First-principles data

| Formula | Symmetry | measured | Functional | Result |
|---|---|---|---|---|
| Hf₄O | #64 | - | r2SCAN meta-GGA | bulk modulus 146 GPa |
| Tl4PbTe3 | I4/mcm | band gap 0.19 eV (tetragonal, single crystal, ellipsometry / UV-vis diffuse reflectance) | HSE06 hybrid DFT | calculated lowest direct bandgap 0.37 eV |